Simulation summary

formula & space group & case & experiment & theory & remark & result \\
\hline
V2HfO4 & Imma & - & - & PBEsol+DMFT & - & max. long-lived d moment (PM state) 2.829 Bohr magnetons; largest unscreened (instantaneous) d-shell local moment 2.931 Bohr magnetons \\
TiGe2 & I4/mmm & on the lattice of WGe2 & - & SevenNet-0 (machine-learned potential) & without LO-TO splitting & highest optical phonon frequency at Γ 186 cm-1 \\
Na3TeO4Cl & P-43m & - & - & PBEsol & doubtful & orientationally averaged effective hole mass (harmonic average) 2.987 mₑ \\
M'-LuTaO4 & P2/c & - & - & HLE17 & - & computed minimum vertical band gap 4.501 eV \\
ScPt2Zn3 & P6/mmm & -0.5% biaxial strain in the (0001) plane & - & r2SCAN & - & length of lattice vector a 5.077 Å; c-axis lattice parameter 4.302 Å; crystallographic density D_x 10.91 g cm⁻³; mean distance to the closest neighbouring atom 2.626 Å; shortest bond length from Sc to its first coordination sphere 2.931 Å; first-shell Sc bond distance (max.) 2.931 Å \\
Ga2In3AgS4Se4 & P-4 & - & - & BLYP & - & formation energy per atom -0.59 eV/atom \\
CaSWO6 & P3 & - & - & PBEsol & - & formation energy per atom -2.10 eV/atom \\
AgCu3Ga2 & P3m1 & - & - & SCAN & - & volume per atom 13.7 Å3/atom \\
SrZn2 & P6/mmm & - & - & LDA & without LO-TO splitting & highest optical phonon frequency at Γ 170 cm-1 \\
ordered Mg0.5Zn0.5Se & Cm & - & - & HISS & - & electron band mass 0.18 mₑ \\
Lu3YSb2S2 & Cm & - & - & optPBE-vdW & - & computed band-gap energy 0.00 eV \\
Hf2PtSeS3Te2 & Cm & - & - & r2SCAN+D3(BJ) & - & avg. distance from Se to its 3 NNs 2.631 Å; avg. distance from S to its 3 NNs 2.484 Å \\
AuAgBaF6 & C2 & +6.75% shear strain between [001] and [010] & - & revPBE0 & - & computed band-gap energy 3.25 eV \\
CdTiTeO6 & P312 & - & - & DD-r2SCANH & - & computed minimum vertical band gap 5.070 eV \\
Ba4PI5 & C2/m & - & - & PBEsol & doubtful & electron band mass 0.51 mₑ \\
ScZn2LiO4 & I-42m & - & - & r2SCAN+D3(BJ) & - & computed minimum vertical band gap 3.372 eV \\
SnGa6ZnN8 & P-42m & - & - & PET-OMat-S (machine-learned potential) & - & volume per atom 12.3 Å3/atom \\
PtBaTl2O4 & I-4m2 & - & - & PBEsol & without LO-TO splitting & highest optical phonon frequency at Γ 611 cm-1 \\
InNaRb2I4 & P2/m & - & - & SCAN & - & computed band-gap energy 3.11 eV \\
IrW3 & Pm-3n & - & - & LDA & without LO-TO splitting & highest optical phonon frequency at Γ 264 cm-1 \\
AlYSn2 & I4/mmm & - & - & optB88-vdW & - & mean density of states in a window of roughly ±0.2 eV centred on E_F 0.397 states/eV per atom; mean Fermi speed 7.879 10⁵ m/s \\
SrRbCsSe2O8 & R3m & - & - & HSE06 & - & computed band-gap energy 6.08 eV \\
NaC & Immm & - & volume = 18.05 Å³/atom (diffraction) & r2SCAN & - & volume per atom 17.5 Å3/atom \\
tetragonal TiPbO3 & - & - & - & N12-SX & - & computed minimum vertical band gap 4.219 eV \\